First-principles data

Compound  Space group  Case  measured  Functional  Remark  Result
CP2Sr  R-3m  -  -  PET-OMAD-S (machine-learned potential)  without LO-TO splitting  highest phonon wavenumber at q = 0 (without LO–TO splitting) 1266 1/cm
ScMgAl  Imma  -  -  OFR2  -  density of states within about 0.2 eV of the Fermi energy 0.905 states/eV per atom
Ag2Au2SSe  Pm  -  -  PBEsol  doubtful: the cell and its end members may not have kept one structure  energy of mixing ΔE_mix (reference states: AgAuS and AgAuSe, both in space group P21/m) 4.307 meV per atom
Mg2Cd4SeTe5  P3m1  -  -  r2SCAN  -  conduction-band effective mass 0.14 mₑ
BMgRh3  Amm2  -  -  TM  -  V/N 13.1 Å³/atom
CdCN2 (cadmium carbodiimide)  R-3m  -  -  HSE06  -  computed lowest direct bandgap 3.674 eV
BiMg2P3Si2  C2  -  -  HSE06  -  conduction-band effective mass 0.29 mₑ
LaY3  P-6m2  -  -  vdW-DF2  -  density of states within about 0.2 eV of the Fermi energy 2.046 states/eV per atom; ⟨vF⟩ 2.010 10⁵ m/s
CaO2 (calcium dioxide)  Cmcm  (001) plane strained biaxially by -3%  -  PBEsol  -  V/N 13.3 Å³/atom
CsCl-type ruthenium monoaluminide  -  -  a = 2.992 Å (quoted from Fleischer et al.), density 7.95 g/cm³ (B2)  r2SCAN  -  lattice parameter a 2.982 Å; mass density 8.015 g/cc; mean NN distance 2.583 Å; average bond length from Al to its 8 closest atoms 2.583 Å
HgS4SeZn4  R3m  -  -  PBEsol  -  heat of formation -0.65 eV/atom
MgO2  Pa-3  -4.5% biaxial strain in the (001) plane, other dimensions held  -  HSE06  -  mean NN distance 1.627 Å; shortest O nearest-neighbour distance 1.442 Å; longest O bond length in the first coordination shell 1.442 Å
BeTe4Zn3  P-4m2  -  -  HSE06  -  computed lowest direct bandgap 2.676 eV
PtNiAgAl3  P4mm  -  -  HSE06  -  density of states within about 0.2 eV of the Fermi energy 0.222 states/eV per atom
C2V2W  R-3m  -  -  PBEsol  -  density of states within about 0.2 eV of the Fermi energy 0.729 states/eV per atom; isotropic shear modulus μ (Hill approximation) 140.0 GPa; Young's modulus (Voigt–Reuss–Hill average) 357.7 GPa; single-crystal elastic constant C11 504.2 GPa; single-crystal elastic constant C12 128.7 GPa; single-crystal elastic constant C13 175.8 GPa
K3NbO4  Imm2  -  -  AM05  -  conduction-band effective mass 0.64 mₑ
CoI6Na2Sn  R3  -  -  MACE-MPA-0 (machine-learned potential)  -  V/N 36.7 Å³/atom
Ga4Se2TeS3  P1  -  -  r2SCAN  -  average bond length from S to its 3 closest atoms 2.349 Å
Sb2Ta3  R-3m  -  -  r2SCAN  without LO-TO splitting  highest phonon wavenumber at q = 0 (without LO–TO splitting) 207 1/cm
Cl6LiRbSn  P312  under an applied pressure of 1 GPa  -  r2SCAN  -  V/N 28.4 Å³/atom
Ba2NaOSb  P4/mmm  -  -  MACE-MPA-0 (machine-learned potential)  -  incompressibility 41 GPa
TaTe4 (tantalum tetratelluride)  P4/mcc  -  -  r2SCAN  -  lowest zone-centre optic mode frequency (negative when imaginary) 47.42 1/cm
NaZnP  P-6m2  -  -  PBEsol  doubtful  average ε∞ 9.023; zero-frequency electronic refractive index (directional average) 3.004
V2TiSiC4  P3m1  -  -  HSE06  -  density of states within about 0.2 eV of the Fermi energy 0.267 states/eV per atom
Nb7Ta2  C2/m  -  -  optB88-vdW  -  density of states within about 0.2 eV of the Fermi energy 1.500 states/eV per atom
C4GeSi3  P-4m2  -  -  r2SCAN  -  lattice parameter a 3.118 Å; lattice constant c 8.812 Å; mass density 3.971 g/cc; mean NN distance 1.900 Å; shortest Ge nearest-neighbour distance 1.957 Å; longest Ge bond length in the first coordination shell 1.957 Å
B4ScY  Pmmm  superlattice period 1 + 1  -  r2SCAN  -  density of states within about 0.4 eV of the Fermi energy 0.292 states/eV per atom; ħω_p (directional average) 4.857 eV; direction-averaged ρλ 12.57 10⁻¹⁶ Ω m²
Au2InAlS2Se2  P1  -  -  PBEsol  -  elastic Debye temperature θD 171.8 K
MoS6TaTi  P3m1  -  -  rVV10  -  lattice parameter a 3.316 Å; lattice constant c 18.23 Å; mass density 4.946 g/cc; mean NN distance 2.464 Å
CdHgS2  Pmc21  -  -  PBEsol  without LO-TO splitting  highest phonon wavenumber at q = 0 (without LO–TO splitting) 292 1/cm
Cd3Mg2S5  R3m  (0001) plane strained biaxially by +0.75%  -  r2SCAN  -  E_strain 0.880 meV per atom; average of the two in-plane principal stresses (tension taken as positive) 0.768 GPa
LaPdZnGa2  I-4m2  -  -  HSE06  -  heat of formation -0.75 eV/atom